DFT results

## hexagonal Mo2SiAs (P-6m2)
r2SCAN results
magnetization M: 0.00 μ_B/atom

## trigonal calcium metatantalate (P-3)
HSE06 results
calculated band gap: 5.86 eV
lab value: CaTa2O6 (phase not stated): band gap 4.0 eV

## orthorhombic BeTi2O5 (Cmcm)
r2SCAN results
formation enthalpy: -3.08 eV per atom

## rhombohedral Cu4TiSe4 (R3m), temperature: 900, bands: hse06, carriers: electrons, doping: 19
phonons at Γ and the response to a field (r2SCAN) results
static relative permittivity supplied to AMSET: 11.9
effective polar-optical-phonon (POP) energy: 17 meV

## orthorhombic NaSi3As3 (Pbam), temperature: 300
Boltzmann equation in r2SCAN+rVV10 results
direction-averaged lattice contribution to the thermal conductivity at 300 K from Boltzmann transport theory at the r2SCAN level: 1.97 W/(m K)
lattice thermal conductivity along the least conductive direction at 300 K (dispersion-corrected r2SCAN): 0.42 W/(m K)
lattice thermal conductivity anisotropy κ_max/κ_min at 300 K (dispersion-corrected r2SCAN): 11.1
mean relative phonon linewidth at 300 K (dispersion-corrected r2SCAN): 2.5 %
fractional contribution of intermode tunnelling to κph at T = 300 K from the phonon Boltzmann equation in r2SCAN: 8.59 %

## orthorhombic (NO2)NbF6 (Cmmm)
r2SCAN+rVV10 results
theoretical density: 3.24 g cm⁻³
signed distance to the hull of all other phases (positive above): -67 meV/atom
cohesive energy (E_coh): 4.55 eV per atom

## tetragonal Nb2Co2InSb (P-4m2), temperature: 300
r2SCAN+rVV10 results
c-axis lattice thermal conductivity at 300 K from the Boltzmann transport equation with r2SCAN: 18.52 W/(m K)

## Cs2NaFeF6 (Fm-3m)
r2SCAN results
magnetization M: 0.00 μ_B/atom

## rhombohedral Ti5MoB4C2N2 (R-3m)
r2SCAN results
elastic shear modulus: 231 GPa
Young's modulus of elasticity: 544 GPa

## Pb4AsP3 (R-3)
r2SCAN+rVV10 results
maximum directional lattice thermal conductivity at 300 K from the Boltzmann transport equation with r2SCAN: 1.84 W/(m K)

## orthorhombic Cd2TaN3 (Cmc2_1)
HSE06 results
calculated band gap: 2.23 eV

## trigonal Ca122 (P-3m1)
r2SCAN results
maximum local magnetic moment: 3.07 μB
μ0M: 0.00 T
magnitude of the spin polarization at the Fermi level: 0.00 %
energy by which FM order is favored over the best competing order: -135 meV per magnetic atom
lab value: CaFe2As2 (orthorhombic low-temperature phase, Fmmm): ordered moment 0.8 μB (single crystal, for Fe, neutron diffraction)